First-principles data

Formula; Symmetry; Theory; B_0 [GPa]; lab value
chalcopyrite CuGaSe2; I-42d; r²SCAN; 70; bulk modulus = 71 GPa (chalcopyrite)
monoclinic SrCaVMoO6; Pc, No. 7; r²SCAN; 175; -
hexagonal Al5C3N; P63/mmc, No. 194; r2SCAN+rVV10; 182; -
trigonal MgSiF6; P312, No. 149; r²SCAN; 80; -
CaTiTa3V2Co2Ru4Sb7; R3m; r²SCAN; 132; -
triclinic V11SiO24; P-1, No. 2; r2SCAN+U; 229; -
KPOF5; P-1; r2SCAN+rVV10; 28; -
CaPt3O6; Immm; r²SCAN; 209; -
monoclinic ordered OsTe0.75Se1.25; Pm, No. 6; r2SCAN+rVV10; 148; -
Ag4MoO4; I-4; r²SCAN; 57; -
orthorhombic MgSiN2; Pna21; r²SCAN; 186; bulk modulus = 184 GPa (powder)
cubic spinel Zn2GeO4; Fd-3m; r²SCAN; 195; Zn2GeO4 (R-3): bulk modulus = 117.8 GPa (powder, 295 K, synchrotron X-ray diffraction in a diamond anvil cell)
NaGeS; P-3m1; r2SCAN+rVV10; 35; -
Hf6Tl2O; Fm-3m; r²SCAN; 129; -
quaternary Heusler MnFeCoSi; -; r²SCAN; 238; -
monoclinic TaAs4; C2/c, No. 15; r2SCAN+rVV10; 98; -
orthorhombic Na2AuP; Cmcm, No. 63; r²SCAN; 36; -
orthorhombic PbPtSe; Pca21, No. 29; r2SCAN+rVV10; 110; -
orthorhombic Ta3B2; Cmmm, No. 65; r²SCAN; 276; -
hexagonal SiP; P63/mmc, No. 194; r2SCAN+rVV10; 42; -
tetragonal La5Ir3; P4/ncc, No. 130; r²SCAN; 62; -
cubic Mg4V6N12Te; I-43m, No. 217; r²SCAN; 101; -
monoclinic Na6Cu3Ti2GeO12; C2/m, No. 12; r2SCAN+U; 115; -
alpha-ThSi2; -; r²SCAN; 111; -